{"compound": "Ba2AgP2", "space_group": "C2/m", "method": "r²SCAN+rVV10", "cell volume per atom [Å³ per atom]": 27.6}
{"compound": "Ca13Pd2", "space_group": "P-1", "method": "r2SCAN", "cell volume per atom [Å³ per atom]": 38.9}
{"compound": "ZnO", "space_group": "Pnma", "method": "r2SCAN", "cell volume per atom [Å³ per atom]": 12.1, "measured": "ZnO (P63mc): volume 11.90 Å³/atom (293 K, diffraction)"}
{"compound": "Hf4CoPt", "space_group": "I422", "method": "r2SCAN", "cell volume per atom [Å³ per atom]": 19.0}
{"compound": "Sr2AcPaP4", "space_group": "P2/m", "method": "r²SCAN+rVV10", "cell volume per atom [Å³ per atom]": 27.9}
{"compound": "Fe5Si", "space_group": "Cmmm", "method": "r2SCAN", "cell volume per atom [Å³ per atom]": 11.6}
{"compound": "Sc2Te", "space_group": "C2/m", "method": "r²SCAN+rVV10", "cell volume per atom [Å³ per atom]": 26.2}
{"compound": "RbNaSe", "space_group": "P4/nmm", "method": "r²SCAN+rVV10", "cell volume per atom [Å³ per atom]": 30.4}
{"compound": "AuIn5S8", "space_group": "F-43m", "method": "r2SCAN", "cell volume per atom [Å³ per atom]": 22.9}
{"compound": "Ba2UZrO6", "space_group": "C2/m", "method": "r²SCAN+U", "cell volume per atom [Å³ per atom]": 16.1}
{"compound": "Ba3MgIn3", "space_group": "C2/m", "method": "r2SCAN", "cell volume per atom [Å³ per atom]": 38.1}
{"compound": "Hf3ZrCN3", "space_group": "Pm-3m", "method": "r2SCAN", "cell volume per atom [Å³ per atom]": 11.9}
{"compound": "Mg2Rh3", "space_group": "C2/m", "method": "r2SCAN", "cell volume per atom [Å³ per atom]": 15.9}
{"compound": "Ni21Ga2B6", "space_group": "Fm-3m", "method": "r2SCAN", "cell volume per atom [Å³ per atom]": 9.6}
{"compound": "Sc3Hg4Cd", "space_group": "R-3m", "method": "r2SCAN", "cell volume per atom [Å³ per atom]": 21.2}
{"compound": "Ta2GaB", "space_group": "P6_3/mmc", "method": "r2SCAN", "cell volume per atom [Å³ per atom]": 14.8}